Calculations on TaO [P4/nmm, #129] (uniaxially strained by +1.2% along [001]) with PBEsol yield a V/N of 11.3 Å^3/atom. When unstrained TaO (Fm-3m) is measured, the volume is 10.81 Å³/atom (diffraction).
Calculations on RhZnCu4 [F-43m, #216] with optB86b-vdW yield a V/N of 12.6 Å^3/atom.
With r2SCAN, we obtain for Ga4NAs3 [Pmm2, #25] a V/N of 19.4 Å^3/atom.
With GFN1-xTB (tight binding), we obtain for 3R-WS2 (uniaxially strained by -0.8% along [1-100]) (remark: doubtful: it relaxed to a cell whose proportions differ from the given one's by over 8%) a V/N of 16.9 Å^3/atom. Measurements on unstrained WS2 (R3m) find a volume of 17.74 Å³/atom (diffraction).
With PBEsol, we obtain for ordered Hf0.75Zr0.25O2 [P-4m2, #115] (biaxially strained by -2.25% in the (100) plane) a V/N of 10.7 Å^3/atom.
With LDA, we obtain for SrAuO2 [R-3m] a V/N of 18.7 Å^3/atom.
Calculations on Ta2GeP [Pc, #7] with PBEsol yield a V/N of 16.4 Å^3/atom.
With SevenNet-0 (machine-learned potential), we obtain for HfTi2PtS8 [C2/m, #12] a V/N of 20.5 Å^3/atom.
With r2SCAN, we obtain for Ca2PtGaN [P4/mmm, #123] a V/N of 19.2 Å^3/atom.
Calculations on pyrite FeS2 [Pa-3] (at 10 GPa) with r2SCAN yield a V/N of 12.4 Å^3/atom. Experiment gives FeS2 (Pa-3) at ambient pressure a volume of 13.24 Å³/atom (diffraction).
With PET-OMat-S (machine-learned potential), we obtain for BaMg2S3 [P-3m1, #164] a V/N of 22.5 Å^3/atom.
Calculations on LaYO4 [P1, #1] with r2SCAN yield a V/N of 14.2 Å^3/atom.
Calculations on GaBiTeSe [Cm, #8] with r2SCAN yield a V/N of 29.1 Å^3/atom.
With MACE-MPA-0 (machine-learned potential), we obtain for Ba3Sr2SnS6 [C2] a V/N of 30.7 Å^3/atom.
Calculations on Mg2SiO4 [Cmc2_1, #36] (at a pressure of 10 GPa) with MS1 yield a V/N of 8.3 Å^3/atom. In the lab, Mg2SiO4 (Pnma) at ambient pressure shows a volume of 10.37 Å³/atom (295 K, diffraction).
Calculations on ordered AlP0.8As0.2 [Imm2, #44] with LDA yield a V/N of 20.5 Å^3/atom.
Calculations on W2Mo2SSe7 [P3m1, #156] with GFN1-xTB (tight binding) (remark: doubtful: it relaxed to a cell whose proportions differ from the given one's by over 8%) yield a V/N of 19.0 Å^3/atom.
With PBEsol, we obtain for YCd [R-3m, #166] a V/N of 25.1 Å^3/atom. In experiments on YCd (Pm-3m), the volume is 25.72 Å³/atom (diffraction).
Calculations on K3Na2AgTe3 [Amm2] with BEEF-vdW yield a V/N of 33.8 Å^3/atom.
Calculations on InGaAl2N4 [I-4, #82] (biaxially strained by +1.5% in the (001) plane) with PBEsol yield a V/N of 11.9 Å^3/atom.
Calculations on BaInGeH [P3m1] with HSE06 yield a V/N of 23.9 Å^3/atom.
Calculations on Ag2Ga2SSe3 [C2] with HSE06 yield a V/N of 24.2 Å^3/atom.
With PBEsol, we obtain for NaAgF2 [P21/m] (+1% uniaxial strain along [100]) a V/N of 13.3 Å^3/atom.
With LDA, we obtain for Si5C [P3m1, #156] (biaxially strained by -0.8% in the (0001) plane) a V/N of 16.1 Å^3/atom.
Calculations on P [P2/m, #10] (uniaxially strained by -0.5% along [010]) with HSE06+D3(BJ) yield a V/N of 18.1 Å^3/atom. As measured, unstrained P (Cmce) has a volume of 19.03 Å³/atom (293 K, diffraction).
With r2SCAN, we obtain for MgGeP2 [I-42d] a V/N of 22.1 Å^3/atom.
Calculations on SnGeSi [Imm2, #44] with optB88-vdW yield a V/N of 23.2 Å^3/atom.
Calculations on IrRu [R-3m, #166] with LDA yield a V/N of 13.5 Å^3/atom.
Calculations on RuIr2CuAl4 [P4mm] with r2SCAN yield a V/N of 13.2 Å^3/atom.
With MEAM (force field), we obtain for Mn2Fe2Ni [I4mm, #107] (uniaxially strained by +1% along [001]) a V/N of 11.9 Å^3/atom.
With LDA, we obtain for HgS [P4_2/mnm, #136] a V/N of 25.9 Å^3/atom. In experiments on HgS (F-43m), the volume is 25.05 Å³/atom (diffraction).
Calculations on Na2AcLuSe4 [P2/m, #10] with SevenNet-0 (machine-learned potential) yield a V/N of 28.2 Å^3/atom.